With MACE-MPA-0 (machine-learned potential), we obtain for L12 Fe₃Pd (at 3 GPa, started as P4/mmm) a volume of 13 Å³ per atom. Experiment gives Fe3Pd (Pm-3m) at ambient pressure a volume of 13.91 Å³/atom (diffraction).

Calculations on GeSiCSn in No. 25 (at 4 GPa) with rev-vdW-DF2 yield a volume of 18 Å³ per atom.

Calculations on GeSi₂O₆ in No. 5 (+0.5% biaxial strain in the (100) plane) with rigid-ion Morse (force field) yield a volume of 14 Å³ per atom.

Calculations on MgZn3O4 in Cm (Cm order with 46% unlike pairs) with SevenNet-0+D3(BJ) (machine-learned potential) yield a volume of 12 Å³ per atom.

With DFT (PBE), we obtain for ordered Cd₀.₅Zn₀.₅Se in No. 156 a volume of 26 Å³ per atom.

Calculations on ScAlO3 in R3c (+1% uniaxial strain along [1-100]) with MACE-MPA-0+D3(BJ) (machine-learned potential) yield a volume of 10 Å³ per atom. As measured, unstrained ScAlO3 (Pnma) has a volume of 9.30 Å³/atom (diffraction).

With PET-OMat-S (machine-learned potential), we obtain for MnCr₂O₄ in No. 216 a volume of 11 Å³ per atom. When MnCr2O4 (Fd-3m) is measured, the volume is 10.72 Å³/atom (diffraction).

Calculations on NaO in No. 71 (-3.6% biaxial strain in the (010) plane) with PET-MAD-S 1.6+D3(BJ) (machine-learned potential) yield a volume of 12 Å³ per atom. In experiments on unstrained NaO (P-62m), the volume is 12.40 Å³/atom (diffraction).

With MACE-MPA-0 (machine-learned potential), we obtain for Ge2HfTiO6 in P4/mmm a volume of 13 Å³ per atom.

Calculations on Ru2GeSi in P21/m with DFT (PBEsol) yield a volume of 14 Å³ per atom.

Calculations on 15R-SiC with MACE-MPA-0 (machine-learned potential) yield a volume of 11 Å³ per atom. When SiC (P3m1) is measured, the volume is 10.35 Å³/atom (diffraction).

Calculations on CdCl2 in R-3m (+1% uniaxial strain along [11-20]) with DFT-LDA yield a volume of 23 Å³ per atom. Experiment gives unstrained CdCl2 (R-3m) a volume of 24.94 Å³/atom (diffraction).